Within r2SCAN-L, hcp Al (space group #194) (+1.2% [1-100]/[0001] shear strain) is found to have a calculated band gap E_g of 0.0 eV. Experimentally, unstrained Al (phase not stated) has a band gap of 0 eV (a metal, no gap).

Pd2CuSn4 (space group #166) (+0.8% biaxial strain parallel to (10-10)) was studied in GGA-PBEsol (remark: without LO-TO splitting), where its highest optical phonon frequency at Γ equals 215 cm⁻¹.

Within r2SCAN-L, AlZn3 (space group #166) is found to have a calculated band gap E_g of 0.0 eV.

Si5C3Sn2 (space group #44) was studied in HSE, where its density of states within about 0.4 eV of the Fermi energy equals 0.196 states/eV per atom.

Within GGA-PBEsol, Al3GaTe6 (space group #1) is found to have a bulk elastic modulus of 27 GPa.

Within GGA-PBEsol, MgAu2S4 (space group #88) (remark: doubtful) is found to have a relative permittivity ε_r (electronic contribution, averaged over directions) of 12.82 and a directionally averaged long-wavelength refractive index of 3.581.

Within HISS, VMn2 (space group #139) is found to have a density of states within about 0.2 eV of the Fermi energy of 0.519 states/eV per atom, an average Fermi velocity of 4.535 10⁵ m/s, a G_H of 178.4 GPa, a VRH-averaged elastic modulus E of 435.3 GPa, an elastic constant C11 of 555.8 GPa and an elastic constant C12 of 112.2 GPa.

WPt4Al3 (space group P4/mmm) was studied in GGA-PBEsol, where its mean atomic volume equals 14 Å^3/atom.

Within HSE, CrAuSe4 (space group #10) is found to have a mean atomic volume of 23 Å^3/atom.

BaMg2H6 (space group P4/mmm) was studied in HSE, where its calculated band gap E_g equals 3.5 eV.

La2PtAgZn4 (space group #38) was studied in HSE, where its density of states within about 0.2 eV of the Fermi energy equals 0.441 states/eV per atom.

Within r2SCANh, Sc2Se3 (space group P-3m1) (on the lattice of Sc2S3) is found to have a calculated band gap E_g of 1.4 eV. When unstrained Sc2Se3 (Fddd) is measured, the band gap is 2.13 eV.

Within HSE, pyrite-type SiO2 (space group Pa-3) is found to have a mean atomic volume of 7 Å^3/atom. Experimentally, SiO2 (P3221) has a volume of 12.58 Å³/atom (298 K, diffraction).

Hg3PtSn8 (space group #221) was studied in MS1, where its mean atomic volume equals 27 Å^3/atom.

Ti4ZrN4 (space group #87) (-4.5% biaxial strain parallel to (001), zero out-of-plane strain) was studied in r²SCAN, where its nearest-neighbor distance averaged over all atoms equals 2.021 Å, its shortest Ti–X distance (X in the first shell) equals 2.004 Å and its maximum first-shell Ti–neighbour separation r_max equals 2.106 Å.

Ca2Ta2O7 (space group Fd-3m) was studied in HISS+SOC, where its calculated minimum direct band gap equals 4.490 eV.

Within rigid-ion Morse (force field), Sc4SnO8 (space group #12) (remark: doubtful: it relaxed to a cell whose proportions differ from the given one's by over 8%) is found to have a G_H of 53.25 GPa, a VRH-averaged elastic modulus E of 140.5 GPa, a Poisson's ratio (Voigt–Reuss–Hill average) of 0.319, a longitudinal wave speed c_L in a polycrystal of 7.110 km/s, an aggregate shear-wave velocity V_S of 3.666 km/s and a Θ_D (elastic) of 510.1 K.

Within GGA-PBEsol, AgLa2Y (space group P4/mmm) (remark: doubtful) is found to have an average Fermi velocity of 2.969 10⁵ m/s.

PbZn4S2Se3 (space group #160) was studied in HSE, where its calculated density equals 5.218 g/cm3, its nearest-neighbor distance averaged over all atoms equals 2.461 Å, its unit-cell parameter a equals 4.019 Å, its c lattice constant equals 52.53 Å and its average distance from the Pb site to its 4 nearest neighbors equals 2.856 Å.

Within PET-OMat-S (machine-learned potential), ZrCoAs (space group #216) is found to have a frequency of the lowest Γ-point optical mode (negative values denote imaginary frequencies) of 209.8 cm⁻¹, a κ_l,avg (300 K) of 18.42 W/(m·K) and an average κ_L at room temperature (isotopically pure) of 18.98 W/(m·K).

Within rev-vdW-DF2, RbIBr2 (space group #194) (at the lattice parameters of KIBr2) is found to have a calculated band gap E_g of 1.6 eV.

Within r²SCAN, HfTiSi2S8 (space group I-4m2) (-1.5% uniaxial strain along [100]) is found to have a static ε_r of 18.

Ba2GaAl7 (space group #115) was studied in HSE03, where its mean atomic volume equals 23 Å^3/atom.

Y2PtAu (space group #123) was studied in HSE (remark: without LO-TO splitting), where its highest optical phonon frequency at Γ equals 191 cm⁻¹.